Simulation summary

We ran DFT-PBEsol on TaMoNiAl9 (No. 146) (under 5 GPa pressure) and found that its volume is 14.5 Å³/atom. When CdBe7S5Se3 (No. 156) is calculated with DFT-r2SCAN, the volume is 16.7 Å³/atom. When ordered Cd0.75Zn0.25Se0.625Te0.375 (No. 156) is calculated with Stillinger-Weber (force field), the volume is 28.5 Å³/atom. We ran vdW-DF3-opt2 on Ni2CuIn4 (No. 166) and found that its volume is 18.7 Å³/atom. When C6H6N2O2Te (P-1) (-2% biaxial strain in the (001) plane) is calculated with rVV10, the volume is 11.2 Å³/atom. When W6Cu7 (No. 166) (+1% [1-100] uniaxial strain) is calculated with DFT-r2SCAN, the volume is 13.3 Å³/atom. We ran r²SCAN+D3(BJ) on C12H8AuN5O3 (C2) (-0.75% biaxial strain in the (001) plane) and found that its volume is 11.2 Å³/atom. When Mg2SnZnO4 (No. 10) (under 4 GPa pressure) is calculated with MACE-MPA-0 (machine-learned potential), the volume is 11.3 Å³/atom. When TaVNi6 (Pmm2) (+3.6% biaxial strain in the (010) plane) is calculated with PET-OMat-S (machine-learned potential), the volume is 12.3 Å³/atom. When Ti4GaC2O (No. 187) is calculated with LDA+U, the volume is 11.6 Å³/atom. We ran SevenNet-l3i5 (machine-learned potential) on Eu2Ni3 (No. 164) (remark: doubtful: it relaxed to a cell whose proportions differ from the given one's by over 8%) and found that its volume is 25.3 Å³/atom. When C16H8N2 (No. 2) is calculated with HSE06+D3(BJ) (remark: doubtful: the cell isn't fully relaxed), the volume is 10.3 Å³/atom. Experiment gives C16H8N2 (P-1) a volume of 10.40 Å³/atom (293 K, diffraction). We ran DFT-PBEsol on HfFe2Al (No. 225) (+1% [110] uniaxial strain) and found that its volume is 13.2 Å³/atom. We ran DFT-PBEsol on AgIn8 (No. 139) (under 2 GPa pressure) and found that its volume is 23.1 Å³/atom. We ran PET-OMat-S (machine-learned potential) on Ta2TiSi3C6 (No. 156) (under biaxial strain of +2% in the (11-20) plane) and found that its volume is 12.6 Å³/atom. We ran DFT-PBEsol on Pd3PtNi6 (Cm) (Cm order with 36% unlike pairs) and found that its volume is 12.3 Å³/atom. When C6H4BrNO2 (No. 1) (under 2 GPa pressure) is calculated with rVV10, the volume is 10.4 Å³/atom. We ran DFT-HSE06 on NbVPt14 (No. 2) and found that its volume is 15.1 Å³/atom. We ran MACE-MPA-0 (machine-learned potential) on Ti3CrCN (Amm2) and found that its volume is 11.8 Å³/atom. We ran DFT-PBEsol on AuNiSn (No. 189) (under biaxial strain of +1.6% in the (11-20) plane) and found that its volume is 16.6 Å³/atom. When V4WC4N (No. 166) is calculated with optB86b-vdW, the volume is 9.2 Å³/atom. When Pd5Cu (Cmmm) (+0.75% biaxial strain in the (001) plane) is calculated with PET-OMAD-S (machine-learned potential), the volume is 14.1 Å³/atom. We ran DFT-r2SCAN on Ti4RuAl5 (P4/mmm) and found that its volume is 15.6 Å³/atom. We ran DFT-PBEsol on FeRh2Al3 (No. 123) and found that its volume is 12.5 Å³/atom. We ran DFT-HSE06 on Ba2TlSbO6 (Fm-3m) (-4.5% biaxial strain in the (001) plane) and found that its volume is 14.1 Å³/atom. When GeSiCSn (No. 24) (+1% [010] uniaxial strain) is calculated with DFT-r2SCAN, the volume is 18.0 Å³/atom. We ran DFT-PBEsol on Co2Al2Ge (No. 164) and found that its volume is 13.2 Å³/atom. We ran rev-vdW-DF2 on HfTiVSe6 (No. 8) (+1.5% [010] uniaxial strain) and found that its volume is 22.3 Å³/atom. When MnCo2Pb (Fm-3m) is calculated with DFT-r2SCAN, the volume is 14.1 Å³/atom. We ran DFT-PBEsol on Mo3Fe2 (No. 123) and found that its volume is 13.5 Å³/atom. When In2Ga4Te3S3 (No. 8) is calculated with optB88-vdW, the volume is 28.5 Å³/atom. We ran PET-MAD-S 1.6 (machine-learned potential) on IrSn2 (No. 225) (under biaxial strain of +1.6% in the (001) plane) and found that its volume is 21.9 Å³/atom. In the lab, unstrained IrSn2 (Fm-3m) shows a volume of 21.22 Å³/atom (diffraction).